crystal	symmetry	case	method	result	experiment
TiRuGa	Imma	-	r²SCAN	mass density 8.024 g cm⁻³; mean distance to the closest neighbouring atom 2.586 Å; lattice parameter along the a axis 5.018 Å; b-axis length 5.323 Å; c-axis length 6.777 Å; mean distance between the titanium site and the 16 closest atoms 2.994 Å	-
Nb11Os	Immm	-	r²SCAN	mass density 9.553 g cm⁻³; mean distance to the closest neighbouring atom 2.801 Å; lattice parameter along the a axis 4.641 Å; b-axis length 6.566 Å; c-axis length 13.83 Å; mean distance between the osmium site and the 8 closest atoms 2.799 Å	-
A15 Nb3Ge	Pm-3n	+1.5% uniaxial strain along [110]	r²SCAN	mass density 8.519 g cm⁻³; mean distance to the closest neighbouring atom 2.649 Å; largest Ge–ligand distance in the first coordination shell 2.893 Å; average transverse strain -0.525 %	unstrained Nb3Ge (β-W type, Pm-3n): density 8.47 g/cm³ (X-ray density)
CaMg5N2Bi2	I4/mmm	-	r²SCAN	mass density 5.618 g cm⁻³; mean distance to the closest neighbouring atom 2.404 Å; lattice parameter along the a axis 6.253 Å; c-axis length 9.185 Å; avg. distance from Ca to its 2 NNs 2.422 Å; avg. distance from Mg to its 2 NNs 2.206 Å	-
WIr	I41/amd	-	r²SCAN	mass density 20.86 g cm⁻³; mean distance to the closest neighbouring atom 2.760 Å; lattice parameter along the a axis 3.904 Å; c-axis length 7.858 Å; mean distance between the tungsten site and the 12 closest atoms 2.766 Å	-
Sr2CuO2Br	R-3m	-	r²SCAN	mass density 4.357 g cm⁻³; mean distance to the closest neighbouring atom 2.248 Å; lattice parameter along the a axis 4.043 Å; c-axis length 28.32 Å; mean distance between the bromine site and the 6 closest atoms 3.269 Å	a = 4.024, c = 28.511 Å (diffraction)
TaW2MoAs4	Pmm2	-	r²SCAN	mass density 11.91 g cm⁻³; mean distance to the closest neighbouring atom 2.560 Å; lattice parameter along the a axis 3.355 Å; b-axis length 6.733 Å; c-axis length 5.826 Å; mean distance between the arsenic site and the 6 closest atoms 2.568 Å	-
Eu4Pt	P2/m	-	PBEsol	mass density 7.516 g cm⁻³; mean distance to the closest neighbouring atom 2.835 Å; lattice parameter along the a axis 6.466 Å; b-axis length 4.097 Å; c-axis length 6.700 Å; β (conventional cell) 92.06 degrees	-
cubic potassium borohydride	F-43m	-	HSE06	mass density 1.208 g cm⁻³; mean distance to the closest neighbouring atom 1.489 Å; lattice parameter along the a axis 6.669 Å; mean distance between the potassium site and the 12 closest atoms 2.811 Å	density 1.178 g/cm³ (cubic), a = 6.729 Å (cubic)
BaBiS3	Imma	-	r²SCAN	mass density 5.203 g cm⁻³; mean distance to the closest neighbouring atom 2.767 Å; lattice parameter along the a axis 7.282 Å; b-axis length 10.38 Å; c-axis length 7.470 Å; mean distance between the sulfur site and the 2 closest atoms 2.677 Å	-
Hf2PtAl3	Cmmm	-	r²SCAN	mass density 10.21 g cm⁻³; mean distance to the closest neighbouring atom 2.832 Å; lattice parameter along the a axis 4.028 Å; b-axis length 12.46 Å; c-axis length 4.103 Å; mean distance between the hafnium site and the 12 closest atoms 2.916 Å	-
K2TaNbO6	Imm2	-	r²SCAN	mass density 5.791 g cm⁻³; mean distance to the closest neighbouring atom 2.095 Å; lattice parameter along the a axis 5.676 Å; b-axis length 7.959 Å; c-axis length 5.688 Å; avg. distance from Nb to its 6 NNs 2.007 Å	-
Ba4MgSn	P4/mmm	-	r²SCAN	mass density 3.898 g cm⁻³; mean distance to the closest neighbouring atom 3.673 Å; lattice parameter along the a axis 4.360 Å; c-axis length 15.51 Å; mean distance between the tin site and the 8 closest atoms 3.606 Å	-
Nb6NiAu	Pm-3	-	r²SCAN	mass density 9.902 g cm⁻³; mean distance to the closest neighbouring atom 2.603 Å; lattice parameter along the a axis 5.147 Å; mean distance between the nickel site and the 12 closest atoms 2.864 Å	-
Ti3TaGa2C2	P3m1	-	r²SCAN	mass density 7.386 g cm⁻³; mean distance to the closest neighbouring atom 2.290 Å; lattice parameter along the a axis 3.070 Å; c-axis length 13.44 Å; mean distance between the gallium site and the 12 closest atoms 2.943 Å	-
La6P4TeSe	C2/m	-	r²SCAN	mass density 5.558 g cm⁻³; mean distance to the closest neighbouring atom 2.988 Å; lattice parameter along the a axis 7.518 Å; b-axis length 13.09 Å; c-axis length 7.513 Å; β (conventional cell) 109.8 degrees	-
RuRh	Pmmn	-	PBEsol	mass density 12.62 g cm⁻³; mean distance to the closest neighbouring atom 2.638 Å; lattice parameter along the a axis 2.666 Å; b-axis length 3.769 Å; c-axis length 5.342 Å; mean distance between the rhodium site and the 12 closest atoms 2.673 Å	-
CaMg3H4As4	P2	-	PBEsol	mass density 3.159 g cm⁻³; mean distance to the closest neighbouring atom 1.888 Å; lattice parameter along the a axis 6.764 Å; b-axis length 4.597 Å; c-axis length 7.079 Å; β (conventional cell) 95.66 degrees	-
YAuS2	P2/m	-	r²SCAN	mass density 6.197 g cm⁻³; mean distance to the closest neighbouring atom 2.499 Å; lattice parameter along the a axis 6.463 Å; b-axis length 4.089 Å; c-axis length 7.099 Å; β (conventional cell) 91.09 degrees	-
GeP (germanium phosphide)	P-6m2	-	rev-vdW-DF2	mass density 4.850 g cm⁻³; mean distance to the closest neighbouring atom 2.622 Å; lattice parameter along the a axis 3.503 Å; c-axis length 3.337 Å; smallest separation between any germanium atom and another atom 2.622 Å	GeP (tetragonal high-pressure phase (distorted NaCl), quenched, I4mm): density 4.9 g/cm³ (X-ray density)
BaCaPI	R3m	-	r²SCAN	mass density 3.978 g cm⁻³; mean distance to the closest neighbouring atom 3.108 Å; lattice parameter along the a axis 4.518 Å; c-axis length 23.76 Å; mean distance between the iodine site and the 6 closest atoms 3.561 Å	-
TaTiSi4	C2/m	-	r²SCAN	mass density 6.594 g cm⁻³; mean distance to the closest neighbouring atom 2.652 Å; lattice parameter along the a axis 8.792 Å; b-axis length 3.244 Å; c-axis length 6.479 Å; β (conventional cell) 111.6 degrees	-
TlHSe	Pm	-	rev-vdW-DF2	mass density 6.653 g cm⁻³; mean distance to the closest neighbouring atom 2.102 Å; lattice parameter along the a axis 4.042 Å; b-axis length 4.532 Å; c-axis length 4.114 Å; β (conventional cell) 109.6 degrees	-
MgIn2Ru3Ir3Sn3	Imm2	-	r²SCAN	mass density 12.70 g cm⁻³; mean distance to the closest neighbouring atom 2.740 Å; lattice parameter along the a axis 4.507 Å; b-axis length 13.54 Å; c-axis length 6.386 Å; avg. distance from Mg to its 8 NNs 2.772 Å	-
In5GaP6	P3m1	-	r²SCAN	mass density 4.621 g cm⁻³; mean distance to the closest neighbouring atom 2.505 Å; lattice parameter along the a axis 4.114 Å; c-axis length 20.34 Å; mean distance between the phosphorus site and the 4 closest atoms 2.528 Å	-
Hf3MoSSe5Te2	Pm	-	r²SCAN+rVV10	mass density 7.326 g cm⁻³; mean distance to the closest neighbouring atom 2.625 Å; lattice parameter along the a axis 6.253 Å; b-axis length 3.607 Å; c-axis length 13.20 Å; β (conventional cell) 90.01 degrees	-
YScV2O8	I-4	-	r²SCAN	mass density 4.533 g cm⁻³; mean distance to the closest neighbouring atom 1.816 Å; lattice parameter along the a axis 4.941 Å; c-axis length 10.91 Å; avg. distance from Sc to its 8 NNs 2.259 Å; avg. distance from Y to its 8 NNs 2.339 Å	-
CsAuCaTe2	Cmme	-	HSE06	mass density 5.019 g cm⁻³; mean distance to the closest neighbouring atom 2.946 Å; lattice parameter along the a axis 7.899 Å; b-axis length 17.01 Å; c-axis length 6.158 Å; mean distance between the calcium site and the 4 closest atoms 3.106 Å	-
In5PBi2Sb2	R3m	-	r²SCAN	mass density 6.097 g cm⁻³; mean distance to the closest neighbouring atom 2.774 Å; lattice parameter along the a axis 4.600 Å; c-axis length 56.48 Å; avg. 1NN shell distance (In site) 2.814 Å	-
Y2LaInO	P4/mmm	-	r²SCAN	mass density 6.351 g cm⁻³; mean distance to the closest neighbouring atom 2.632 Å; lattice parameter along the a axis 4.825 Å; c-axis length 5.026 Å; mean distance between the lanthanum site and the 2 closest atoms 2.513 Å	-
RbHgAlF6	P312	-	HSE06	mass density 4.399 g cm⁻³; mean distance to the closest neighbouring atom 1.989 Å; lattice parameter along the a axis 5.652 Å; c-axis length 5.826 Å; mean distance between the aluminum site and the 6 closest atoms 1.819 Å	-
Cd2HgZnTe4	Pm	-	r²SCAN	mass density 6.193 g cm⁻³; mean distance to the closest neighbouring atom 2.749 Å; lattice parameter along the a axis 7.482 Å; b-axis length 4.545 Å; c-axis length 7.893 Å; β (conventional cell) 90.03 degrees	-